Simulation summary

trigonal CaZn7O8 (No. 156), S_O defect (site 1 of 4), 12.5% S doping / SCAN+rVV10 / calculated width of the largest electronic gap close to EF 1.387 eV / calculated E_LUMO − E_HOMO 1.387 eV
AgCd2GaS4 (Pmn21), Pt substituting for Ag, 1 in 4 / HSE12s / calculated width of the largest electronic gap close to EF 1.491 eV / calculated E_LUMO − E_HOMO 1.491 eV / total magnetic moment per cell 1 Bohr magnetons / highest spin magnetic moment among all atomic sites 0.591 Bohr magnetons; vs experimental value: undoped AgCd2GaS4 (Pmn21): band gap 2.28 eV (single crystal, 297 K, optical absorption edge)